Q: What does HSE give for TaZrK2N6 (space group Fm-3m, cubic)?
A: The theoretical energy band gap is 0.00 eV.

Q: What does GGA-PBEsol give for Ni2RuAgC (space group P4/mmm, tetragonal) (in the MgRuNi2C lattice)?
A: The D(E) averaged from about 0.2 eV below to about 0.2 eV above EF is 1.063 states/eV per atom, the GH is 97.83 GPa, the Young's modulus E in the Hill approximation is 259.9 GPa, the elastic constant C11 is 398.7 GPa, the elastic constant C12 is 195.8 GPa and the elastic constant C13 is 139.3 GPa.

Q: What does GGA-PBEsol give for Mo3Ge (space group Pm-3m, cubic)?
A: The volume per atom is 15.0 A^3/atom.

Task: estimate the MACE-MPA-0 (machine-learned potential) result for Co6TiTa (space group Pmm2, orthorhombic).
Answer: volume per atom 12.0 A^3/atom

Q: What does r²SCAN give for Sc3CoIn2 (space group P4/mmm) (at 15 GPa)?
A: The magnetic moment is 0.03 Bohr magnetons per atom.

Task: estimate the GGA-PBEsol result for In2CuMnS4 (space group Fmm2).
Answer: D(E) averaged from about 0.4 eV below to about 0.4 eV above EF 0.341 states/eV per atom, spin polarization near EF -64.23 % and largest local magnetic moment (spin contribution) 3.771 Bohr magnetons

Q: What does SevenNet-l3i5 (machine-learned potential) give for TaPt2Pd (space group Pmmn)?
A: The formation energy is -0.68 eV atom⁻¹.

Task: estimate the GGA-PBEsol result for B5AlN4P2 (space group R3, rhombohedral).
Answer: volume per atom 8.8 A^3/atom

Task: estimate the SCAN result for RuAgF6 (space group R-3) (+1.2% uniaxial strain along [0001]) (remark: doubtful: the run may have ended in a false, metastable or unconverged electronic or spin state).
Answer: magnetic moment 0.06 Bohr magnetons per atom

Task: estimate the HSE06+D3 result for CClN (space group I4mm) (at 4 GPa).
Answer: unit cell dimension a 4.479 angstrom, unit-cell edge length c 5.451 angstrom, ρ 1.867 g/cm³, average nearest-neighbor distance ⟨dNN⟩ 1.301 angstrom and avg. 1NN shell distance (Cl site) 1.593 angstrom

Q: What does r²SCAN give for CuRuTaMg (space group F-43m, cubic)?
A: The D(E) averaged from about 0.4 eV below to about 0.4 eV above EF is 0.657 states/eV per atom.

Q: What does rev-vdW-DF2 give for Bi2CdS4 (space group R-3m, rhombohedral) (under uniaxial strain of +0.75% in the [1-100] direction)?
A: The volume per atom is 24.5 A^3/atom.

Task: estimate the HSEsol result for Zr6PdSe2 (space group P-62m).
Answer: volume per atom 19.4 A^3/atom

Q: What does HSE give for HfPbSe3 (space group Amm2, orthorhombic)?
A: The volume per atom is 28.8 A^3/atom.

Task: estimate the GGA-PBEsol result for CdPb5SeTe5 (space group P3m1, trigonal) ((0001)-plane biaxial strain: -2.4%, cell clamped out of plane) (remark: doubtful: the gap is so narrow that the bands may be inverted).
Answer: hole effective mass (harmonic mean over directions) 0.171 m_e

Q: What does HSE give for Al2InSc3N6 (space group Amm2, orthorhombic)?
A: The distance from nitrogen to the furthest atom in its first coordination sphere is 2.353 angstrom.

Task: estimate the rVV10 result for In4Te2SeS (space group R3m, rhombohedral).
Answer: elastic constant C44 10.65 GPa and VRH Poisson's ratio 0.292

Task: estimate the rev-vdW-DF2 result for Cu2MoSe4 (space group I-42m) (+1.2% shear strain between [100] and [001]).
Answer: lowest photon energy hν with α ≥ 10 μm⁻¹ 1.448 eV, optical reflectance for 589 nm light 40.02 %, 589 nm refractive index 3.785, Im(ñ) at 589 nm 1.532, 193 nm refractive index 2.124 and Im(ñ) at 193 nm 1.446

Task: estimate the MGGAC result for SZO (space group Cmcm, orthorhombic) (strained +5.4% in shear between [100] and [001]).
Answer: theoretical minimum direct band gap 4.234 eV

Q: What does mBJ give for BiMn2Na3O6 (space group C2, monoclinic) (+2.25% (001) biaxial strain)?
A: The theoretical energy band gap is 2.27 eV.

Q: What does mTASK give for MoWO6 (space group R3m, rhombohedral) (-1.5% (0001) biaxial strain)?
A: The CBM effective mass is 0.79 m_e.

Task: estimate the HSE06+D3 result for beta-gallium(II) sulfide (space group P6_3/mmc, hexagonal).
Answer: CBM effective mass 0.49 m_e

Q: What does PET-OMAD-S (machine-learned potential) give for AgLiZnGeTe4 (space group I-4)?
A: The B0 is 37 GPa.

Q: What does DD-r2SCANH give for HfLu2MgO6 (space group R3, rhombohedral)?
A: The theoretical energy band gap is 7.38 eV.

Q: What does PET-OMat-S (machine-learned potential) give for YAlO3 (space group Pnma) (+1% biaxial strain in the (100) plane)?
A: The strain energy per atom is 2.374 meV per atom and the average in-plane stress (tensile positive) is 3.578 GPa.

Task: estimate the r²SCAN result for MoNbN2 (space group P-3m1, trigonal).
Answer: volume per atom 10.4 A^3/atom

Task: estimate the SevenNet-l3i5 (machine-learned potential) result for MgCd3S2Se2 (space group R-3m).
Answer: B0 68 GPa

Q: What does GLLB-SC give for strontium hafnate (space group Cmcm, orthorhombic) (under uniaxial strain of +1% in the [100] direction)?
A: The theoretical minimum direct band gap is 7.638 eV.
Measurements on SrHfO3 (Pnma) find a band gap of 6.1 eV (film, spectroscopic ellipsometry).

Task: estimate the HSE result for Zn2Cu2Pd (space group R-3m, rhombohedral).
Answer: D(E) averaged from about 0.2 eV below to about 0.2 eV above EF 0.194 states/eV per atom

Task: estimate the HISS result for Sr2FeNbO6 (space group C2/m) (remark: not the ground state).
Answer: theoretical energy band gap 3.69 eV
Measurements on Sr2FeNbO6 (cubic double perovskite, Fm-3m) find a band gap of 2.06 eV.

Task: estimate the OFR2 result for In2CuAu2Ag (space group P3m1, trigonal) (in the NiAu2CuIn2 lattice).
Answer: D(E) averaged from about 0.2 eV below to about 0.2 eV above EF 0.229 states/eV per atom

Q: What does GGA-PBEsol give for WCu2MgN4 (space group I-42m, tetragonal) (under uniaxial strain of -3% in the [100] direction)?
A: The volume per atom is 11.8 A^3/atom.